Simulation summary

SnSi₃ (space group P3m1, No. 156), using the GeSi₃ cell parameters; PBEsol; frequency of the lowest Γ-point optical mode (negative values denote imaginary frequencies): 14.81 cm^-1
Ag3TaSSe3 (space group R3m); PET-MAD-S 1.6+D3(BJ) (machine-learned potential); bulk modulus B_0: 23 GPa
TiHfS₃Se (space group P3m1, No. 156); rVV10; mean atomic volume: 22 Å3/atom
BaCaAs₂ (space group P-6m2, No. 187), uniaxial strain ∥ [1-100]: -1%; PET-OMat-S+D3(BJ) (machine-learned potential); mean atomic volume: 31 Å3/atom
HfPtCuIn (space group F-43m, No. 216); r²SCAN+rVV10; formation enthalpy: -0.6 eV/atom
Zn₅Cu₃ (space group P4/mmm, No. 123); r²SCAN+D3(BJ); electronic density of states near the Fermi level (within about 0.2 eV): 0.216 states/eV per atom
Ga₅As₂Sb₃ (space group R3m, No. 160); r²SCAN+SOC; formation enthalpy: -0.3 eV/atom
Ta4NiCo (space group I422); EAM (force field); mean atomic volume: 16 Å3/atom
Hf₄Si₂CN (space group P-3m1, No. 164); r²SCAN-L; formation enthalpy: -1.0 eV/atom
InGaSb2 (space group Pmn21); PET-MAD-S 1.6 (machine-learned potential); mean atomic volume: 32 Å3/atom
Zr₃SiC (space group Pm-3m, No. 221); PBEsol; formation enthalpy: -0.5 eV/atom
GaInAs₂ (space group R-3m, No. 166); LDA (remark: without LO-TO splitting); highest phonon wavenumber at q = 0 (without LO–TO splitting): 151 cm^-1
Pb4ZnSe2Te3 (space group R3m); MACE-MPA-0 (machine-learned potential); mean atomic volume: 32 Å3/atom
NbMo2W (space group P4/mmm); LDA; electronic density of states near the Fermi level (within about 0.4 eV): 0.496 states/eV per atom; ΔE_mix vs. P4/mmm NbW₃ and P4/mmm NbMo₃: -21.05 meV atom⁻¹
BeCu2BrCl3 (space group Cm), -2.4% biaxial strain in the (010) plane; RS-DDH; calculated energy gap: 4.9 eV
LaNiIn₃ (space group I-4m2, No. 119); r2SCAN; mean atomic volume: 24 Å3/atom
Cs₂BeO₂ (space group I4/mmm, No. 139); PBEsol; frequency of the lowest Γ-point optical mode (negative values denote imaginary frequencies): 46.00 cm^-1
Rb₂NaAgTiTe₄ (space group C222, No. 21); r2SCAN (remark: doubtful); relative permittivity ε_r (electronic contribution, averaged over directions): 4.938; direction-averaged n(0): 2.222
RhCu₂In (space group P4/mmm, No. 123); SevenNet-l3i5 (machine-learned potential); shear modulus (VRH average): 36.95 GPa; E_VRH: 101.3 GPa; elastic modulus C11: 161.1 GPa; elastic modulus C12: 131.3 GPa; elastic modulus C13: 111.8 GPa; elastic modulus C33: 146.4 GPa
LuMoN₃ (space group Ama2, No. 40); r2SCAN; formation enthalpy: -1.1 eV/atom
In₂Al₃As₃Bi₂ (space group R3m, No. 160); LDA (remark: doubtful: it includes the strain energy of another functional's geometry); formation enthalpy: -0.1 eV/atom
MgZrN₂ (space group R-3m, No. 166), (0001) in-plane biaxial strain of -1%; HSE06; calculated direct band gap: 3.087 eV
BaAg₂AuZn (space group I4mm, No. 107); r²SCAN+rVV10; formation enthalpy: -0.3 eV/atom
ScMoN3 (space group Ama2), +4.5% biaxial strain in the (100) plane; DD-RSH-CAM; calculated energy gap: 2.1 eV
LaCuZnGe₂ (space group I-4m2, No. 119); r2SCAN; mean atomic volume: 19 Å3/atom
CdHOBr (space group P6₃mc, No. 186); r2SCAN; mean atomic volume: 16 Å3/atom
altaite (PbTe), uniaxial strain ∥ [111]: +3.6%; GFN1-xTB (tight binding); mean atomic volume: 30 Å3/atom [experiment: unstrained PbTe (Fm-3m): volume = 33.60 Å³/atom (diffraction)]
anti-CdI2-type Ti₂O; r2SCAN; frequency of the lowest Γ-point optical mode (negative values denote imaginary frequencies): 170.1 cm^-1
MgZnO2 (space group P4/mmm), at 5 GPa; DD-r²SCANH; calculated direct band gap: 6.088 eV [experiment: MgZnO2 (alloy, P63mc): band gap = 4.5 eV (film)]
TiTaGaC (space group P-3m1); PBEsol; elastic modulus C33: 307.0 GPa; elastic modulus C44: 133.6 GPa; polycrystalline Poisson's ratio ν (Hill average): 0.220; aggregate compressional wave velocity V_P: 6.031 km s⁻¹; polycrystalline transverse sound velocity: 3.612 km s⁻¹; elastic-constant Debye temperature T_D: 497.6 K
CsAlSe3 (space group Cc), -0.8% biaxial strain in the (001) plane; HSE06 (remark: doubtful: two programs disagree under PBEsol); cell parameter a: 8.296 Å; c: 6.804 Å; min. Cs–1NN distance: 3.704 Å; maximum distance from Cs to its first-shell neighbors: 4.029 Å
CaCoS₂O₈ (space group C2/m, No. 12); PBEsol+DMFT; highest long-lived on-site d-electron moment in the paramagnetic (PM) phase: 2.886 μ_B; largest instantaneous d-shell magnetic moment: 2.907 μ_B